First-principles data

compound & space group & system & method & remark & result & observed \\
\hline
AlB2-type NbB$_2$ & P6/mmm & +1% axial strain in the [0001] direction & r2SCAN & - & (ρλ)_ab 5.987 10⁻¹⁶ Ω m²; ρ$_{0λ}$ along c 5.901 10⁻¹⁶ Ω m²; strain-induced change in total energy 0.897 meV atom⁻¹; stress along the uniaxial loading direction (positive for tension) 3.298 GPa & - \\
B32 LiAl & - & at a pressure of 10 GPa & RPBE & - & atomic volume 14 Å³/atom & - \\
α-B & R$\bar{3}$m & at a pressure of 7.5 GPa & PET-MAD-S 1.6 (machine-learned potential) & - & average lattice thermal conductivity at 300 K 115.5 W/m·K; phonon thermal conductivity perpendicular to the c-axis at 300 K 111.2 W/m·K; c-axis κ$_{lat}$ at 300 K 124.1 W/m·K; Tr(κ$_L$)/3 at 300 K with zero isotopic mass variance 133.0 W/m·K & B (phase not stated) at ambient pressure: thermal conductivity = 27.6 W/(m K) (300 K), thermal conductivity = 28.6 W/(m K) (polycrystal, 293 K); B (β-rhombohedral, R-3m) at ambient pressure: thermal conductivity = 0.276 W/(cm K) (polycrystal, 300 K, recommended value, high purity) \\
fluorite-type CoSi2 & Fm-3m & at 10 GPa & PBEsol & - & atomic volume 12 Å³/atom & CoSi2 (Fm-3m) at ambient pressure: volume = 12.87 Å³/atom (diffraction) \\
Ni3Si & Pm-3m & -1.6% uniaxial strain along [110] & GFN1-xTB (tight binding) & - & strain-induced change in total energy 0.495 meV atom⁻¹; stress along the uniaxial loading direction (positive for tension) -0.984 GPa & - \\
w-BN & P6$_3$mc & (11$\bar{2}$0) plane strained biaxially by +1.6% & PBE+D2 & - & electron effective mass m* 0.43 m_0 & - \\
YAlN2 & P3m1 & -2% biaxial strain in the (0001) plane & LDA & - & atomic volume 14 Å³/atom & - \\
Ba2N & R-3m & +2.4% biaxial strain in the (0001) plane, other dimensions held & PBEsol & - & (ρλ)_ab 24.60 10⁻¹⁶ Ω m²; ρ$_{0λ}$ along c 98.96 10⁻¹⁶ Ω m²; strain-induced change in total energy 7.380 meV atom⁻¹; average in-plane stress (tensile positive) 1.418 GPa & - \\
CsCl-type IrAl & - & -1.5% equibiaxial strain in (001), other strain components zero & r2SCAN & - & ρ$_{0λ}$ along c 20.18 10⁻¹⁶ Ω m²; strain-induced change in total energy 11.62 meV atom⁻¹; average in-plane stress (tensile positive) -9.329 GPa & - \\
vanadium molybdenum carbide VMoC & P3m1 & - & r2SCAN & - & calculated bandgap 0.0 eV & VMoC (hexagonal): band gap = 0 eV (a metal, no gap) \\
Al$_{2}$GaInP$_{4}$ & #121 & - & HSE06@PBE & - & calculated minimum vertical band gap 2.423 eV & - \\
hcp Ti & - & - & SevenNet-l3i5 (machine-learned potential) & - & atomic volume 17 Å³/atom & volume = 17.66 Å³/atom (diffraction) \\
potassium sodium magnesium antimonide KNa$_3$Mg$_4$Sb$_4$ & I4mm & - & PBEsol & doubtful & average ε$_∞$ 9.002; n$_∞$ (orientational average) 3.000 & - \\
wurtzite BP & P63mc & -1.2% biaxial strain in the (11-20) plane & PBEsol & - & bulk elastic modulus 184 GPa & unstrained BP (F-43m): bulk modulus = 175 GPa (polycrystal, 298 K) \\
half-Heusler NbFeSb & - & - & LDA & - & calculated bandgap 0.5 eV & band gap = 0.41 eV (room-temperature FTIR reflectance) \\
D022-TiGa$_3$ & - & - & PET-OMAD-S (machine-learned potential) & without LO-TO splitting & highest phonon wavenumber at q = 0 (without LO–TO splitting) 266 cm^-1 & - \\